{"compound": "GeSi₃", "space_group": "R3m", "method": "DFT-HSE06", "calculated smallest direct gap [eV]": 1.814}
{"compound": "Sn₂InAu₂Sb", "space_group": "P4̄m2", "method": "DFT-PBEsol", "electron-phonon resistivity at 300 K [μΩ cm]": 20}
{"compound": "AuTi₄AsC₂", "space_group": "P6̄m2", "system": "at the lattice parameters of Ti₄AuAsN₂", "method": "DFT (LDA)", "density of states within about 0.2 eV of the Fermi energy [states/eV per atom]": 0.693}
{"compound": "Pt₂PdFe", "space_group": "P4/mmm", "system": "uniaxial strain ε = +1.5% along [110]", "method": "N12", "volume per atom [Å³ per atom]": 14}
{"compound": "PbGe₅Si₂", "space_group": "Pmm2", "method": "DFT-PBEsol", "B0 [GPa]": 64}
{"compound": "Ge₂Bi₂TeSe₅", "space_group": "Cm", "method": "evGW0@r2SCAN", "calculated electronic band gap [eV]": 1.0}
{"compound": "WMoIrPt", "space_group": "Pmmm", "method": "DFT-r2SCAN", "e-ph coupling constant": 0.465, "electron mean free path at room temperature [nm]": 8.746}
{"compound": "Zr3AgZn2", "space_group": "P4mm", "method": "DFT-PBEsol", "electron-phonon resistivity at 300 K [μΩ cm]": 43}
{"compound": "YRb₃Br₆", "space_group": "R3̄", "method": "LAK", "me* [m0]": 0.47}
{"compound": "AlSc₃O₆", "space_group": "P3̄m1", "method": "evGW@r2SCAN", "calculated smallest direct gap [eV]": 5.864}
{"compound": "PbSn₂Ta₉", "space_group": "C2/m", "system": "-1.2% (100) biaxial strain", "method": "vdW-DF-cx", "calculated electronic band gap [eV]": 0.0}
{"compound": "PtRh₃", "space_group": "Pm3̄m", "method": "DFT-r2SCAN", "density of states within about 0.2 eV of the Fermi energy [states/eV per atom]": 1.522, "average vF [10⁵ m/s]": 4.295, "Drude ħω_p (rms average over x, y and z) [eV]": 9.469, "bulk resistivity × MFP, directional mean [10⁻¹⁶ Ω m²]": 3.326, "total-energy difference E − E_I4/mmm [meV per atom]": 4.31}
{"compound": "InNaCs₂Br₄", "space_group": "P2/m", "method": "DFT-r2SCAN", "calculated electronic band gap [eV]": 3.1}
{"compound": "InAu₄La", "space_group": "F4̄3m", "method": "SOGGA", "aggregate compressional wave velocity VP [km/s]": 3.379, "polycrystalline shear wave velocity [km/s]": 1.425, "θD from the mean sound velocity [K]": 176.1}
{"compound": "Al₃GaN₄", "space_group": "R3̄m", "system": "-3% (0001) biaxial strain", "method": "MN15", "calculated electronic band gap [eV]": 7.0, "experiment": "Al0.75Ga0.25N (alloy, wurtzite, P63mc): band gap = 5.25 eV (film, 300 K, deep-UV photoluminescence)"}
{"compound": "Li2BaSrP2", "space_group": "P-3m1", "method": "DFT-PBEsol", "directionally averaged hole effective mass (harmonic mean) [m0]": 0.233, "shear modulus (VRH average) [GPa]": 34.29, "isotropic Young's modulus in the Voigt–Reuss–Hill (VRH) scheme [GPa]": 82.12, "elastic stiffness constant C11 [GPa]": 98.05, "elastic stiffness constant C12 [GPa]": 19.70}